{"compound": "Zr₃S₅Te", "space_group": "No. 156", "system": "3 GPa", "method": "HSE06+D3(BJ)", "near-Fermi-level density of states (DOS, window half-width ≈ 0.2 eV) [states/eV per atom]": 0.165}
{"compound": "cesium auride oxide", "space_group": "No. 221", "experiment": "Cs3AuO (P63/mmc): volume = 37.49 Å³/atom (diffraction)", "method": "SevenNet-0 (machine-learned potential)", "volume per atom [A^3/atom]": 39.9}
{"compound": "Pb2AlNbO6", "space_group": "Fm-3m", "method": "DFT (PBEsol)", "wavenumber of the lowest-lying optical phonon at the Brillouin zone centre (negative if imaginary) [cm-1]": 16.02, "average high-frequency dielectric constant": 6.857, "mean long-wavelength refractive index": 2.619, "extraordinary minus ordinary refractive index": 0.000}
{"compound": "ordered AlAs₀.₅Sb₀.₅", "space_group": "No. 160", "system": "+0.5% axial strain in the [112̄0] direction", "method": "DFT (r2SCAN)", "remark": "without LO-TO splitting", "highest Γ-point phonon frequency [cm-1]": 361}
{"compound": "HfTa₂WO₁₀", "space_group": "No. 99", "system": "under +1.8% shear between [110] and [001]", "method": "DFT (r2SCAN)", "remark": "without LO-TO splitting", "highest Γ-point phonon frequency [cm-1]": 1032}
{"compound": "Hf2SnSb3", "space_group": "P-4m2", "method": "DFT (r2SCAN)", "near-Fermi-level density of states (DOS, window half-width ≈ 0.4 eV) [states/eV per atom]": 0.327}
{"compound": "vanadium arsenide", "space_group": "No. 109", "experiment": "VAs (Pnma): band gap = 0 eV (metallic, no gap)", "method": "optPBE-vdW", "calculated band gap Eg [eV]": 0.00}
{"compound": "LiGePSe", "space_group": "No. 160", "method": "HSE12s", "electron effective mass [mₑ]": 0.13}